Crystal; Symmetry; System; Theory; Remark; Static dielectric constant ε0; expt.
YScAs2O8; I-4m2, no. 119; -; DFT-PBEsol; -; 13; -
CsCaP; P4/nmm, no. 129; biaxial ε∥ = +1%, (001) plane; r²SCAN+D4; -; 12; -
CdAs2PbO6; R3, no. 146; at the lattice parameters of CdSb2PbO6; DFT-PBEsol; -; 11; -
orthorhombic MgSiN2; Pna21; +1.2% uniaxial strain along [100]; DFT-r2SCAN; -; 8; unstrained MgSiN2 (Pna21): static permittivity = 10 (powder)
GaAlS2Se; Cm; -; DFT-PBEsol; -; 9; -
ordered Sn0.2Si0.8C; P3m1, no. 156; -; DFT-PBEsol; -; 11; -
Li3TaTe4; P-43m, no. 215; -; DFT-PBEsol; -; 5; -
Ba3Lu2O6; I4/mmm, no. 139; -; DFT-PBEsol; -; 28; -
CsKNa2Te2; P-3m1; -; DFT-PBEsol; -; 9; -
Ba2CaZn3O3S3; R3; -3% biaxial strain in the (0001) plane; DFT-r2SCAN; -; 11; -
Ca2MgAsSb; Cmc21; at 6 GPa; DFT-r2SCAN; doubtful; 14; -
Rb2K2CdSb2; R-3m, no. 166; -; DFT-PBEsol; doubtful; 9; -
ordered Ga0.5Al0.5As; Cm, no. 8; -; DFT-PBEsol; doubtful; 13; -
GaNbO4; F-43m; -; DFT-PBEsol; -; 4; -
Li6AsO5I; F-43m, no. 216; -; DFT-PBEsol; -; 8; -
LiNCO; Cmcm, no. 63; -; DFT-PBEsol; doubtful: two programs disagree under PBEsol; 13; -